{"formula": "NaKS", "sg": "F-43m", "xc": "DFT (r2SCAN)", "ΔHf [eV per atom]": -1.20}
{"formula": "BaWN3", "sg": "C2/m", "xc": "DFT (PBEsol)", "ΔHf [eV per atom]": -0.73}
{"formula": "Nb₅MoCN₅", "sg": "P3m1", "xc": "hybrid DFT (HSE06)", "remark": "doubtful: it includes the strain energy of another functional's geometry", "ΔHf [eV per atom]": -0.96}
{"formula": "TaMo₂N₃", "sg": "R32", "xc": "RPA@r²SCAN", "ΔHf [eV per atom]": -0.62}
{"formula": "CsInBr₃", "sg": "Fm-3m", "xc": "DFT (PBEsol)", "ΔHf [eV per atom]": -1.35}
{"formula": "Hf₂Ta₃Pt", "sg": "R-3m", "xc": "DFT (r2SCAN)", "ΔHf [eV per atom]": -0.38}
{"formula": "Zr₂WMo₃N₆", "sg": "P312", "xc": "DFT (PBEsol)", "ΔHf [eV per atom]": -0.89}
{"formula": "ZnCd₄S₂Te₃", "sg": "R3m", "xc": "DFT (PBEsol)", "ΔHf [eV per atom]": -0.45}
{"formula": "IrPt2Al2", "sg": "P-3m1", "xc": "vdW-DF-cx", "ΔHf [eV per atom]": -0.69}
{"formula": "Cd₄Zn₃S₇", "sg": "R3m", "xc": "DFT (r2SCAN)", "ΔHf [eV per atom]": -0.87}
{"formula": "Hf₂CuRh", "sg": "P4/mmm", "xc": "RPA@r²SCAN", "ΔHf [eV per atom]": -0.46}
{"formula": "HgSnAs₂", "sg": "I-42d", "xc": "DFT (r2SCAN)", "ΔHf [eV per atom]": -0.05}
{"formula": "Co4HfTiSi4", "sg": "Cmmm", "xc": "MACE-MPA-0 (machine-learned potential)", "ΔHf [eV per atom]": -0.70}
{"formula": "Ag₂AuTlTiO₄", "sg": "P-42m", "xc": "mBEEF", "ΔHf [eV per atom]": -1.02}
{"formula": "NbPtSi2", "sg": "P4/nmm", "xc": "optB86b-vdW", "remark": "doubtful: it includes the strain energy of another functional's geometry", "ΔHf [eV per atom]": -0.50}
{"formula": "Li4Co", "sg": "I4/m", "xc": "AM05", "remark": "doubtful: it includes the strain energy of another functional's geometry", "ΔHf [eV per atom]": 0.27}
{"formula": "NaLuRuH₆", "sg": "F-43m", "xc": "vdW-DF2", "ΔHf [eV per atom]": -0.56}
{"formula": "Mg₃Cu₂", "sg": "P-3m1", "xc": "SCAN", "ΔHf [eV per atom]": -0.08}
{"formula": "MnCo₂AuN", "sg": "P4/mmm", "xc": "PET-OMat-S (machine-learned potential)", "ΔHf [eV per atom]": -0.14}
{"formula": "La2TaVO8", "sg": "I-4m2", "xc": "DFT (PBEsol)", "ΔHf [eV per atom]": -3.17}
{"formula": "In₃AlGa₂Sb₆", "sg": "P31m", "xc": "AM05", "ΔHf [eV per atom]": -0.08}
{"formula": "ScAgTe₂", "sg": "R3m", "xc": "BEEF-vdW", "ΔHf [eV per atom]": -0.78}
{"formula": "HfSi (hafnium monosilicide)", "sg": "F-43m", "xc": "r²SCAN-L", "remark": "doubtful: it includes the strain energy of another functional's geometry", "ΔHf [eV per atom]": 0.43, "experimental value": "HfSi (Pnma): formation enthalpy = -34 kcal/mol (298 K, listed as formation energy)"}
{"formula": "BaAlIn3", "sg": "I4mm", "xc": "r²SCAN+rVV10", "ΔHf [eV per atom]": -0.46}
{"formula": "TiIr₂In", "sg": "Fm-3m", "xc": "DFT (LDA)", "ΔHf [eV per atom]": -0.47}
{"formula": "Zr₂TiCo₆Sn₃", "sg": "Immm", "xc": "vdW-DF-cx", "remark": "doubtful: it includes the strain energy of another functional's geometry", "ΔHf [eV per atom]": -0.43}
{"formula": "SrScIn", "sg": "P4/nmm", "xc": "AM05", "remark": "doubtful: it includes the strain energy of another functional's geometry", "ΔHf [eV per atom]": -0.34}
{"formula": "Zn₂Cd₂Se₃Te", "sg": "Pm", "xc": "optB88-vdW", "ΔHf [eV per atom]": -0.54}
{"formula": "LaPt₅P", "sg": "P4/mmm", "xc": "DFT (LDA)", "ΔHf [eV per atom]": -0.67}
{"formula": "In2GaN2As", "sg": "P3m1", "xc": "DFT (PBEsol)", "ΔHf [eV per atom]": -0.04}
{"formula": "BiTeCl (bismuth tellurochloride)", "sg": "P6₃mc", "xc": "PET-OMAD-S+D3(BJ) (machine-learned potential)", "ΔHf [eV per atom]": -0.61, "experimental value": "formation enthalpy = -165.2 kJ/mol (298 K, from decomposition vapour pressure data)"}
{"formula": "PtPbF6", "sg": "R-3", "xc": "DFT (LDA)", "ΔHf [eV per atom]": -1.92}